CdMnAsCl in R3m, rhombohedral by PET-OMat-S (machine-learned potential) (remark: not the ground state) => volume 28 Å³ per atom
ordered InP$_{0.25}$As$_{0.75}$ in R3m, rhombohedral, (0001) plane strained biaxially by +1.5% by GGA-PBEsol => volume 28 Å³ per atom
TiNbAlC in P-6m2, hexagonal, (0001) plane strained biaxially by -0.8% by rev-vdW-DF2 => volume 14 Å³ per atom
rutile titanium(IV) oxide in P4$_2$/mnm, tetragonal, (001) plane strained biaxially by +0.75% by SevenNet-l3i5 (machine-learned potential) => volume 11 Å³ per atom [experiment: unstrained TiO2 (P42/mnm): volume 10.40 Å³/atom (diffraction)]
WMoCSi in P3m1, trigonal, (0001) plane strained biaxially by -1% by GGA-PBEsol => volume 12 Å³ per atom
Ga$_2$NP in Cm, monoclinic by GGA-PBEsol => volume 15 Å³ per atom
Cs$_3$FBr$_2$ in P-6m2, hexagonal by r²SCAN => volume 41 Å³ per atom
Y$_2$AlBN$_4$ in Cm, monoclinic, pressurized to 2.5 GPa by r²SCAN => volume 13 Å³ per atom
TiCuSb in P63/mmc by GGA-PBE => volume 17 Å³ per atom
NaLiFe$_2$F$_6$ in Amm2, orthorhombic, -2% uniaxial deformation along [001] by PET-OMat-S (machine-learned potential) (remark: doubtful: it relaxed to a cell whose proportions differ from the given one's by over 8%) => volume 12 Å³ per atom
AuCuCl$_2$ in R3m, rhombohedral, pressurized to 1.5 GPa by GGA-PBE => volume 21 Å³ per atom
LiInTe$_2$ (lithium indium ditelluride) in P3m1, trigonal, (0001) plane strained biaxially by +2.25% by GGA-PBEsol => volume 33 Å³ per atom
ZrSi2GeO8 in P-1 by MACE-MPA-0 (machine-learned potential) => volume 10 Å³ per atom
TiNb$_2$N$_3$ in P4/mmm, tetragonal by PET-OMAD-S (machine-learned potential) => volume 10 Å³ per atom
ordered In$_{0.75}$Al$_{0.25}$As in Cm, monoclinic, +2% uniaxial deformation along [100] by GGA-PBE => volume 28 Å³ per atom
B$_2$NP in P3m1, trigonal, (11-20) plane strained biaxially by +1% by DFT-LDA => volume 9 Å³ per atom
AgIn4 in I4/mmm by SevenNet-l3i5 (machine-learned potential) => volume 25 Å³ per atom
AuScCl4 in C2/m, at 3 GPa by PBE+D3(BJ) => volume 22 Å³ per atom
ScCdInO$_4$ in R3m, rhombohedral, pressurized to 7.5 GPa by DFT-LDA => volume 13 Å³ per atom
β-chromium orthophosphate by MACE-MPA-0 (machine-learned potential) (remark: not the ground state) => volume 11 Å³ per atom [experiment: CrPO4 (Imma): volume 11.74 Å³/atom (diffraction)]
MoMn in P4/mmm, tetragonal by PET-OMat-S (machine-learned potential) => volume 13 Å³ per atom
ZnTe (zinc telluride), (001) plane strained biaxially by +0.5% by bond-order (force field) => volume 27 Å³ per atom [experiment: unstrained ZnTe (F-43m): volume 28.22 Å³/atom (diffraction)]
Bi$_3$ScO$_6$ in P3m1, trigonal by SevenNet-0 (machine-learned potential) => volume 15 Å³ per atom
As$_2$CoNiO$_6$ in P4mm, tetragonal by GGA-PBEsol => volume 11 Å³ per atom
DyNi₄As₂ in P4₂/mnm by GGA-PBE => volume 14 Å³ per atom
AuCuSnBi in P3m1, trigonal by MACE-MPA-0 (machine-learned potential) => volume 23 Å³ per atom
ordered Cd$_{0.5}$Zn$_{0.5}$Te in P3m1, trigonal, +0.75% uniaxial deformation along [11-20] by bond-order (force field) => volume 31 Å³ per atom
InSnTe$_2$ in P4/mmm, tetragonal, (001) plane strained biaxially by +0.5% by MACE-MPA-0 (machine-learned potential) => volume 32 Å³ per atom
MoSSe in P6$_3$mc, hexagonal, +0.8% uniaxial deformation along [1-100] by PBE+D3(BJ) => volume 19 Å³ per atom
TaNbSe5 in Amm2, at 1 GPa by GGA-PBE => volume 29 Å³ per atom
Li2TaNbO6 in Fm-3m by MACE-MPA-0 (machine-learned potential) => volume 13 Å³ per atom
ordered Ge$_{0.5}$Si$_{0.5}$C in P-6m2, hexagonal, +0.5% uniaxial deformation along [0001] by vdW-DF-cx => volume 15 Å³ per atom